crystal & symmetry & case & functional & remark & result & experimental value \\
\hline
anatase-type TaNO(1 1 0) slab & - & film thickness 9.7 Å & HSE06 hybrid DFT & - & calculated smallest direct gap 3.196 eV & bulk TaNO (C2/m): smallest direct gap 2.59 eV (powder, optical) \\
CaV$_{2}$O$_{6}$(0 0 1) slab & C2/c & film thickness 11.1 Å & HISS & - & calculated smallest direct gap 4.982 eV & - \\
Al$_{5}$P$_{2}$As$_{3}$ & C2 & - & HSE06 hybrid DFT & - & calculated smallest direct gap 2.544 eV; hole mass (harmonic mean over directions) 0.294 m_e & - \\
Nb$_{4}$GeSe$_{8}$(0 0 1) slab & F-43m & film thickness 5.2 Å & HSE12 & - & calculated smallest direct gap 0.580 eV & - \\
ScIn$_{3}$AlN$_{5}$(1 0 0) slab & Imm2 & film thickness 3.4 Å & HSE06 hybrid DFT & - & calculated smallest direct gap 2.024 eV & - \\
K$_{2}$ThAu$_{2}$Te$_{4}$(0 1 0) slab & C2/m & film thickness 9.1 Å & HSE06 hybrid DFT & - & calculated smallest direct gap 1.548 eV & - \\
CaHgBr$_{2}$(11-20) slab & R-3m & film thickness 18.7 Å & HSE12s+SOC & doubtful: the result may owe much to the strain of another method's geometry & calculated smallest direct gap 1.771 eV & - \\
KScSe$_{2}$(11-20) slab & R-3m & film thickness 9.9 Å & TASK & - & calculated smallest direct gap 2.216 eV & - \\
InGaTe$_{3}$(0 1 0) slab & Cc & film thickness 19.2 Å & HSE12s & - & calculated smallest direct gap 1.650 eV & - \\
CdHg3S2Te2 & R3m & (11-20) surface, 6.6 Å film & HISS & - & calculated smallest direct gap 1.946 eV & - \\
InGa2P2Sb & Imm2 & (010) surface, 8.2 Å film & DFT (PBEsol) & - & calculated smallest direct gap 0.320 eV & - \\
Ca$_{3}$InN$_{3}$ & P6$_{3}$/m & - & r2SCAN+SOC & - & calculated smallest direct gap 1.226 eV & - \\
BaCaZnP2 & Cmc21 & (100) surface, 4.2 Å film & HSE12s+SOC & - & calculated smallest direct gap 1.440 eV & - \\
BaTiO$_{3}$ & C2/m & - & HISS & - & calculated smallest direct gap 6.240 eV & BaTiO3 (tetragonal, P4mm): smallest direct gap 3.13 eV (single crystal, 298 K, from k^2 extrapolation, optical absorption edge) \\
BeHg3S4 & I-42m & (100) surface, 14.0 Å film & r2SCAN+D3(BJ) & - & calculated smallest direct gap 0.857 eV & - \\
Rb$_{3}$AuI$_{2}$(1 0 0) slab & I4/mmm & film thickness 5.1 Å & r2SCAN+D4 & - & calculated smallest direct gap 3.824 eV & - \\